At the DFT (r2SCAN) level, orthorhombic Pt5Pd3P (Cmcm) (no spin) shows an average volume per atom of 15.0 Å3/atom. According to DFT (r2SCAN), monoclinic AlBiSrO4 (Cm) has an average volume per atom of 12.7 Å3/atom. According to DFT (r2SCAN), SbBO3 (Cc) has an average volume per atom of 15.2 Å3/atom. Measurements on Rb2Se3 (Cmc21) find a volume of 34.02 Å³/atom (diffraction). At the DFT (r2SCAN) level, Rb2Se3 (Cmc21) shows an average volume per atom of 34.5 Å3/atom. According to DFT-PBEsol, hexagonal BeCu3LaSi (P-6m2) has an average volume per atom of 14.8 Å3/atom. According to DFT (r2SCAN), tetragonal Al2CaS4 (I-4) has an average volume per atom of 23.2 Å3/atom. At the r2SCAN+D4 level, monoclinic BiSbI4Cl2 (C2/m) shows an average volume per atom of 39.5 Å3/atom. According to DFT (r2SCAN), Th3SnC (Cmcm) has an average volume per atom of 26.3 Å3/atom. Measurements on BN (P63/mmc) find a volume of 9.04 Å³/atom (diffraction). According to r2SCAN+rVV10, h-BN has an average volume per atom of 8.8 Å3/atom. According to r2SCAN+rVV10, orthorhombic BSeBr (Pnma) has an average volume per atom of 25.7 Å3/atom. Experiment gives Sr2AuN (Cmcm) a volume of 23.61 Å³/atom (diffraction). According to rev-vdW-DF2, Sr2AuN (Cmcm) has an average volume per atom of 23.2 Å3/atom. According to DFT (r2SCAN), hexagonal PbTh2 (P63/mmc) has an average volume per atom of 31.0 Å3/atom. At the r2SCAN+rVV10 level, orthorhombic Bi6Li5 (Immm) shows an average volume per atom of 24.8 Å3/atom. Measurements on MoAs2 (C2) find a volume of 16.77 Å³/atom (diffraction). At the DFT (r2SCAN) level, monoclinic MoAs2 (C2/m) shows an average volume per atom of 17.0 Å3/atom. At the r2SCAN+rVV10 level, K2Hg5Se6 (P1) shows an average volume per atom of 28.4 Å3/atom. Experiment gives CdLiBO3 (P-6) a volume of 10.83 Å³/atom (diffraction). At the r2SCAN+rVV10 level, hexagonal CdLiBO3 shows an average volume per atom of 10.7 Å3/atom. According to r2SCAN+rVV10, triclinic BiLiCl4 (P-1) has an average volume per atom of 24.0 Å3/atom. In the lab, LaAs (Fm-3m) shows a volume of 28.72 Å³/atom (diffraction). At the r2SCAN+rVV10 level, NaCl-type LaAs shows an average volume per atom of 29.4 Å3/atom. When YTe (Fm-3m) is measured, the volume is 28.57 Å³/atom (diffraction). At the DFT (r2SCAN) level, YTe (P4/nmm) shows an average volume per atom of 29.2 Å3/atom. At the r2SCAN+rVV10 level, rhombohedral KGeP (R3m) shows an average volume per atom of 24.9 Å3/atom. According to DFT (r2SCAN), cubic TcLiO4 (Fd-3m) has an average volume per atom of 13.4 Å3/atom. When KF (Fm-3m) is measured, the volume is 19.11 Å³/atom (diffraction). According to r2SCAN+rVV10, KF (Pm-3m) has an average volume per atom of 15.7 Å3/atom. According to DFT (r2SCAN), Au2CuAl (Fm-3m) has an average volume per atom of 15.1 Å3/atom. At the DFT (r2SCAN) level, Zn8Al (R-3m) shows an average volume per atom of 14.6 Å3/atom.